DFT results

1. barium pyrovanadate (Ba$_{2}$V$_{2}$O$_{7}$) [P$\bar{1}$], substitutional Ti impurity at the vanadium site ($\mathrm{Ti_{V}}$) (5-fold site), 1 of 8 replaced: DFT (PBEsol) (remark: doubtful: this method may have relaxed the cell to another structure than the given one) maximum local spin moment 0.159 μ_B
2. thallium cobalt trichloride (TlCoCl$_{3}$) [P6$_{3}$/mmc], (10$\bar{1}$0) surface plane, 5.9 Å slab: DFT (r2SCAN) maximum local spin moment 2.624 μ_B
3. cubic perovskite strontium ferrate(IV) [Pm$\bar{3}$m]: N12-SX maximum local spin moment 2.886 μ_B; vs experiment: ordered moment 2.96 μB (for Fe, at 2 K, by neutron diffraction, on a single crystal)
4. cubic Tl2CdMnF6 [Fm-3m]: vdW-DF-cx maximum local spin moment 4.525 μ_B
5. GdCoB$_{2}$ [Cc]: DFT (r2SCAN) maximum local spin moment 7.039 μ_B
6. ScNiF$_{5}$ [C2/c]: DFT (PBEsol) (remark: not the ground state) maximum local spin moment 1.687 μ_B
7. CsVSe2 [C2/c]: r²SCAN+rVV10 maximum local spin moment 1.875 μ_B
8. CsRbMgCrH6 [P3m1]: r²SCANh maximum local spin moment 2.027 μ_B, excess enthalpy over a mechanical mixture of P$\bar{3}$m1 Cs$_{2}$MgCrH$_{6}$ and P$\bar{3}$m1 Rb$_{2}$MgCrH$_{6}$ 3.011 meV per atom